Simulation summary

DFT (r2SCAN) predicts that Ta2InBiO8 (P-1) (calculated at 600 K) has a κph of 1.6 W/(m·K), an isotopically pure lattice thermal conductivity of 1.6 W/(m·K), a phonon thermal conductivity κph in grains of size 100 nm of 1.5 W/(m·K), a phononic thermal diffusivity of 0.52 mm²/s, a CV/V of 3.02 MJ/(m³ K) and an anharmonic phonon linewidth as a percentage of phonon frequency (weighted by heat capacity) of 7.8. DFT (r2SCAN) predicts that SmOF (R-3m) (remark: without LO-TO splitting) has a highest phonon wavenumber at q = 0 (without LO–TO splitting) of 473 1/cm. HSE06 + spin-orbit coupling gives mobile holes (h⁺) in HgP2 (Pna21) a thermopower S with 1e+18 carriers/cm³ at 900 K of 729 uV/K, a thermopower S with 1e+19 carriers/cm³ at 900 K of 531 uV/K, a thermopower S with 1e+20 carriers/cm³ at 900 K of 337 uV/K and a thermopower S with 1e+21 carriers/cm³ at 900 K of 164 uV/K. DFT (r2SCAN) predicts that Lu6IrO12 (R-3) (at 300 K) has a third-order anharmonic force in classically sampled thermal configurations as a percent of the harmonic force of 14, a percentage contribution of four-phonon processes to the scattering of heat-carrying phonons of 14 and a percentage of lattice thermal conductivity from wave-like tunnelling of 10. DFT (r2SCAN) gives Cd3BeS4 (I-42m) (remark: signs depend on the cell's orientation) an e14 component of the piezoelectric stress tensor of -0.26 C/m2 and an e36 component of the piezoelectric stress tensor of -0.21 C/m2. In the lab, Nb2SnC (P63/mmc) shows a bulk modulus of 180 GPa (211 MAX phase, hexagonal, powder, 300 K, high-pressure synchrotron XRD in DAC). DFT (r2SCAN) gives Nb2SnC MAX phase (P63/mmc) a dω_max/dP of 3.9 cm-1/GPa, a mode gamma of the highest-energy phonon of 1.07, a min. Grüneisen γ (modes ≥ 50 cm-1) of 0.49 and a modulus of volume elasticity of 170 GPa. r2SCAN+U predicts that CrAlInF6 (C2) has an avg. on-site spring constant k of In of 27 N/m, an avg. on-site spring constant k of Al of 375 N/m, an avg. on-site spring constant k of Cr of 221 N/m and an avg. on-site spring constant k of F of 127 N/m. r2SCAN+rVV10 and r2SCAN predicts that W3MoSe8 (P-6m2) (remark: signs depend on the cell's orientation) has an e22 component of the piezoelectric stress tensor of -0.04 C/m2. r2SCAN + spin-orbit coupling predicts that mobile holes (h⁺) in thenardite (Na2SO4) (Fddd) (remark: The holes are so heavy that they may hop rather than move in bands, which the calculation assumes) has a thermopower S with 1e+18 carriers/cm³ at 300 K of 780 uV/K, a thermopower S with 1e+19 carriers/cm³ at 300 K of 582 uV/K, a thermopower S with 1e+20 carriers/cm³ at 300 K of 384 uV/K and a thermopower S with 1e+21 carriers/cm³ at 300 K of 185 uV/K. HSE06 + spin-orbit coupling predicts that mobile holes (h⁺) in Ga2CaAs2 (R-3m) has a thermopower S with 1e+18 carriers/cm³ at 600 K of 301 uV/K, a thermopower S with 1e+19 carriers/cm³ at 600 K of 179 uV/K and a thermopower S with 1e+20 carriers/cm³ at 600 K of 64 uV/K. DFT (r2SCAN) gives Mg3Ga2S6 (R3) a C11 of 66.8 GPa, a C12 of 28.4 GPa, a C13 of 26.7 GPa, a C33 of 85.6 GPa, a C44 of 19.1 GPa and a C14 of -0.3 GPa. HSE06 + spin-orbit coupling gives mobile holes (h⁺) in Hf2MgO5 (Cmcm) a thermopower S with 1e+18 carriers/cm³ at 900 K of 775 uV/K, a thermopower S with 1e+19 carriers/cm³ at 900 K of 576 uV/K, a thermopower S with 1e+20 carriers/cm³ at 900 K of 379 uV/K and a thermopower S with 1e+21 carriers/cm³ at 900 K of 192 uV/K.